DFT results

When Co2FeGa (Fm-3m) is measured, the band gap is 0 eV (metallic, no gap). r2SCAN+DMFT at 600 K with a fixed double counting gives Co2FeGa (No. 225) (double counting: fixed, kelvin: 600, wavelength: 633) an Eg from paramagnetic DMFT optics of 0.0 eV, a DMFT reflectance at 633 nm of 61 %, a DMFT absorption coefficient at 633 nm of 74.6 per μm, an optical spectral weight ratio SW_DMFT/SW_band (0.5 eV cutoff) of 55 %, a DMFT solar absorptance of a flat metal surface of 38 % and a light transmittance τv (metal film, thickness 10 nm, DMFT) of 24 %.